Simulation summary

With HSE06 hybrid DFT, we obtain for PbHfO3 (Ima2) a calculated energy gap of 3.20 eV. Experiment gives PbHfO3 (perovskite, Pbam) a band gap of 3.4 eV (optical measurement).

With r2SCAN meta-GGA, we obtain for UIrSb (F-43m) (remark: doubtful) a lowest zone-center optical phonon frequency (negative if imaginary) of 64.11 cm^-1.

Calculations on cubic AlPtTa6 (Pm-3) with MACE-MPA-0 (machine-learned potential) yield a ΔEf of -0.30 eV atom⁻¹.

With DFT (PBEsol), we obtain for tetragonal Mg2SeS (P-4m2) (uniaxial strain ε = -1% along [100]) a strain energy of 0.368 meV atom⁻¹ and a uniaxial stress (+ tensile, − compressive) of -0.480 GPa.

With HSE12s, we obtain for Co5Al6 (Immm) (+1.6% uniaxial strain along [100]) a density of states within about 0.4 eV of the Fermi energy of 0.249 states/eV per atom, a strain energy of 3.201 meV atom⁻¹ and a uniaxial stress (+ tensile, − compressive) of 5.368 GPa.

Calculations on rhombohedral Sn2Ni4MgSr (R-3m) with r2SCAN meta-GGA yield a density of states within about 0.2 eV of the Fermi energy of 0.587 states/eV per atom.

Calculations on hexagonal AlCoSc3 (P63/mmc) with MACE-MPA-0 (machine-learned potential) yield a mean atomic volume of 19.9 A^3/atom.

With r2SCAN+rVV10, we obtain for Ge3SSe3Te2 (P3m1) (-3.6% biaxial strain in the (0001) plane) a density of states within about 0.2 eV of the Fermi energy of 0.457 states/eV per atom.

With DFT-LDA, we obtain for cubic Ba4AsS3 (Pm-3m) a calculated energy gap of 0.00 eV.

Calculations on tetragonal Zn2Nb3 (I4/mmm) (using the Nb3Au2 cell parameters) with r2SCAN meta-GGA yield a mean distance to the closest neighbouring atom of 2.808 angstrom and a mean Zn-site bond distance (CN = 14) of 3.045 angstrom.

With MS1, we obtain for rhombohedral Ni4CaSb2 (R-3m) a density of states within about 0.2 eV of the Fermi energy of 0.530 states/eV per atom.

Calculations on monoclinic TiHfS3Se (Cm) (strained +5.4% in shear between [001] and [010]) with evGW@r2SCAN yield a calculated minimum vertical band gap of 1.284 eV.